{"compound": "barium strontium copper arsenide Ba2SrCu3As3", "space_group": "R32", "system": "R32 ordering, 67% unlike pairs", "method": "DFT-PBEsol", "cell volume per atom [Å³ per atom]": 23.4}
{"compound": "intermetallic Co2Ag2Cu", "space_group": "I4mm", "method": "PET-OMat-S (machine-learned potential)", "second-order elastic constant C44 [GPa]": 56.32, "ν_H": 0.363, "polycrystalline longitudinal sound velocity [km s⁻¹]": 4.194, "polycrystalline transverse sound velocity [km s⁻¹]": 1.945, "Debye temperature Θ_D from the average sound velocity [K]": 271.4}
{"compound": "double perovskite barium manganese tungstate", "method": "DFT-PBEsol", "remark": "not the ground state", "cell volume per atom [Å³ per atom]": 13.5}
{"compound": "hafnium zirconium nitride HfZr2N", "space_group": "Cmc21", "system": "-4.5% biaxial strain parallel to (010)", "method": "DFT-PBEsol", "average DOS within approximately ±0.2 eV of the Fermi level [states/eV per atom]": 0.661, "energy relative to the unstrained structure [meV/atom]": 63.73, "average in-plane normal stress (+ tensile, − compressive) [GPa]": -13.70}
{"compound": "lead calcium oxide PbCa3O4", "space_group": "Pm-3m", "method": "DFT (r2SCAN)", "cell volume per atom [Å³ per atom]": 15.0}
{"compound": "yttrium antimonide", "space_group": "Pm-3m", "system": "fixed LaSb cell", "method": "vdW-DF-cx", "average DOS within approximately ±0.2 eV of the Fermi level [states/eV per atom]": 0.890}
{"compound": "Zr8FeCoZn2", "space_group": "I4/mmm", "method": "DFT-PBEsol", "ρ [g/cm³]": 7.242, "average distance from each atom to its closest neighbor [Å]": 2.815, "a-axis lattice constant [Å]": 4.528, "cell parameter along the c axis [Å]": 21.81, "d_avg (Zr site to first-shell neighbours) [Å]": 3.040}
{"compound": "Al1 Au1 Se1 Te1", "space_group": "P4mm", "system": "P = 2 GPa", "method": "DFT (r2SCAN)", "cell volume per atom [Å³ per atom]": 21.8}
{"compound": "Sc2MnIr2NiAl2", "space_group": "P-4m2", "method": "PET-OMat-S (machine-learned potential)", "E_form [eV per atom]": -0.69}
{"compound": "C2N4O4S3", "space_group": "C2/c", "system": "-1% biaxial strain in the (001) plane", "method": "DD-r2SCANH", "calculated minimum direct band gap [eV]": 4.031}
{"compound": "NiCo6Ge", "space_group": "P-6m2", "system": "+0.75% biaxial strain in the (0001) plane", "method": "hybrid DFT (HSE06)", "calculated electronic band gap [eV]": 0.00}
{"compound": "Al4 As5 In2 Sb1", "space_group": "P3m1", "system": "-0.5% biaxial strain parallel to (0001)", "method": "hybrid DFT (HSE06)", "cell volume per atom [Å³ per atom]": 25.5}
{"compound": "P1 Se1 U1", "space_group": "P4/nmm", "lab value": "P1 Se1 U1 (I4/mmm): saturation moment per atom 0.3433 μB (5 K, spontaneous moment from easy-axis magnetisation)", "method": "PBEsol+SOC", "net spin moment [Bohr magnetons per atom]": 0.50}
{"compound": "W2AlInS8", "space_group": "C2/m", "system": "C2/m order with 100% unlike pairs", "method": "hybrid DFT (HSE06)", "cell volume per atom [Å³ per atom]": 20.3}
{"compound": "F1 Nb1 O3 Tl2", "space_group": "I4mm", "system": "uniaxially strained by -1% along [100]", "method": "DFT-PBEsol", "calculated minimum direct band gap [eV]": 2.422}
{"compound": "titanium vanadium carbide Ti2V2C3", "space_group": "R3m", "system": "-2% biaxial strain parallel to (0001)", "method": "WC", "calculated electronic band gap [eV]": 0.00}
{"compound": "C18H10Cl2O2S2", "space_group": "P-1", "system": "P = 4 GPa", "method": "r2SCAN+D3(BJ)", "remark": "doubtful", "conduction-band effective mass [m_e]": 4.29}
{"compound": "NbW2Mo4", "space_group": "C2/m", "method": "DFT (r2SCAN)", "d_min(Mo–first shell) [Å]": 2.709, "distance from molybdenum to the furthest atom in its first coordination sphere [Å]": 2.800}
{"compound": "cadmium tin zinc oxide Cd2SnZnO4", "space_group": "P2/m", "system": "P = 16 GPa", "method": "DFT (r2SCAN)", "589 nm reflectivity [%]": 23.45, "optical constant n at 589 nm": 2.279, "k at 589 nm": 1.076, "optical constant n at 193 nm": 1.867, "k at 193 nm": 1.111}
{"compound": "indium copper iron sulfide InCuFe2S4", "space_group": "I-42m", "method": "DFT-PBEsol", "E_form [eV per atom]": -0.38}
{"compound": "rhodium telluride Rh3Te2", "space_group": "R32", "lab value": "Rh3Te2 (Cmcm): volume 17.70 Å³/atom (diffraction)", "method": "DFT (r2SCAN)", "cell volume per atom [Å³ per atom]": 20.0}
{"compound": "Be2 Bi1 Ge2 P3", "space_group": "C2", "method": "PET-MAD-S 1.6 (machine-learned potential)", "polycrystalline shear modulus in the Voigt-Reuss-Hill approximation [GPa]": 49.48, "aggregate Young's modulus Y (VRH) [GPa]": 121.1, "ν_H": 0.224, "polycrystalline longitudinal sound velocity [km s⁻¹]": 5.333, "polycrystalline transverse sound velocity [km s⁻¹]": 3.181, "Debye temperature Θ_D from the average sound velocity [K]": 387.8}
{"compound": "O1 Se1 Sn1", "space_group": "P31", "system": "-0.5% biaxial strain parallel to (0001)", "method": "DFT-PBEsol", "calculated electronic band gap [eV]": 1.06}
{"compound": "Al4NPAs2", "space_group": "P-4m2", "method": "TASK", "conduction-band effective mass [m_e]": 0.26}